Computed values

Compound & Space group & Case & Method & Remark & Result & expt. \\
\hline
WSiC2 & P3m1 & -2% biaxial strain in the (0001) plane & DFT-PBEsol & - & electronic density of states near the Fermi level (within about 0.2 eV) 0.410 states/eV per atom & - \\
WTiSi$_{2}$ & P-6m2 & - & SCAN & - & atomic volume 15 Å^3/atom & - \\
GeBiSbTe4 & - & freestanding sheet & DFT-PBEsol & without LO-TO splitting & highest phonon wavenumber at q = 0 (without LO–TO splitting) 184 cm^-1 & - \\
rock-salt gallium nitride & - & - & DFT (LDA) & - & calculated VBM–CBM gap 0.4 eV & GaN (2H, P63mc): band gap 3.39 eV (direct) \\
indium bismuthide & Immm & - & DFT-PBEsol & - & lattice parameter a 3.269 Å; lattice constant b 5.719 Å; cell parameter along the c axis 6.209 Å; ρ 9.263 g/cc; mean distance to the closest neighbouring atom 3.105 Å; shortest In–neighbor distance in the first coordination shell 3.105 Å & - \\
Y$_{2}$OTe$_{2}$ & P-6m2 & - & DFT-PBE & - & bulk modulus B$_{0}$ 59 GPa & - \\
GeSiCSn & Pmn2$_{1}$ & - & DFT-r2SCAN & - & calculated VBM–CBM gap 0.0 eV & - \\
RbScTi2O6 & I-42m & - & MACE-MPA-0 (machine-learned potential) & - & atomic volume 12 Å^3/atom & - \\
NbTiMoN$_{3}$ & Amm2 & under biaxial strain of -0.8% in the (001) plane & DFT-r2SCAN & - & lattice parameter a 2.784 Å; lattice constant b 2.886 Å; cell parameter along the c axis 15.04 Å; ρ 7.660 g/cc; mean distance to the closest neighbouring atom 2.165 Å; shortest Nb–neighbor distance in the first coordination shell 2.182 Å & - \\
ordered Sn$_{0.25}$Ge$_{0.75}$Se & C2/m & - & DFT-r2SCAN & - & atomic volume 24 Å^3/atom & - \\
WReS2Se2 & P-6m2 & - & r2SCAN+rVV10 & - & electronic density of states near the Fermi level (within about 0.2 eV) 0.306 states/eV per atom; spin polarisation of the electronic states near the Fermi level 62.20 %; largest on-site spin moment 0.723 Bohr magnetons & - \\
ScGaO$_{3}$ & R3c & - & DFT-PBEsol & - & atomic volume 11 Å^3/atom & - \\
β-titanium & - & - & DFT-r2SCAN & doubtful: the cell is unstable against strain in DFT & stiffness matrix element C11 87.65 GPa; stiffness matrix element C12 123.2 GPa; stiffness matrix element C44 43.20 GPa & - \\
YSc$_{2}$InN$_{4}$ & P2/m & - & r2SCAN+D3(BJ) & doubtful & total (electronic + ionic) dielectric constant 45 & - \\
alpha-silicon nitride & - & (10-10)-plane biaxial strain: +2.4%, cell clamped out of plane & GFN1-xTB (tight binding) & doubtful & harmonic mean of the directional hole effective masses 3.236 m₀ & - \\
Ti$_{2}$W$_{2}$RuCu$_{3}$ & I4mm & - & vdW-DF & - & formation enthalpy 0.0 eV atom⁻¹ & - \\
Sb & P63/mmc & - & PBE+SOC & doubtful & structural energy difference relative to the Pm-3m form 208.1 meV atom⁻¹ & - \\
Li3AlGa2S6 & - & sheet & DFT-PBEsol & - & electron affinity 4.3 eV & - \\
Rb2Cr2O3F2 & Cm & - & PBE+U & - & formation enthalpy -2.3 eV atom⁻¹ & - \\
MgCr$_{4}$O$_{7}$ & C2/c & - & PBE+U & - & net magnetic moment μ 1.0 μ_B/atom & - \\
Cs$_{2}$LiGaH$_{4}$F$_{2}$ & C2/m & +2% strain along the [001] axis, no transverse cell relaxation & DFT-PBEsol & - & mean distance to the closest neighbouring atom 2.046 Å; shortest H–neighbor distance in the first coordination shell 1.725 Å; distance from H to its farthest first-shell neighbor 1.725 Å & - \\
trigonal tellurium & P3$_{1}$21 & - & DFT (LDA) & without LO-TO splitting & highest phonon wavenumber at q = 0 (without LO–TO splitting) 126 cm^-1 & highest zone-centre phonon 142 cm⁻¹ (Raman) \\
PdNiSi$_{2}$ & Pmn2$_{1}$ & [010] axis strained uniaxially by -1.5% & DFT-PBE & doubtful & energy difference ΔE with respect to the unstrained lattice 1.862 meV atom⁻¹ & - \\
umangite (Cu$_{3}$Se$_{2}$) & - & under biaxial strain of -1% in the (001) plane & PET-MAD-S 1.6 (machine-learned potential) & - & energy difference ΔE with respect to the unstrained lattice 0.898 meV atom⁻¹; average in-plane stress (tensile positive) -0.829 GPa & - \\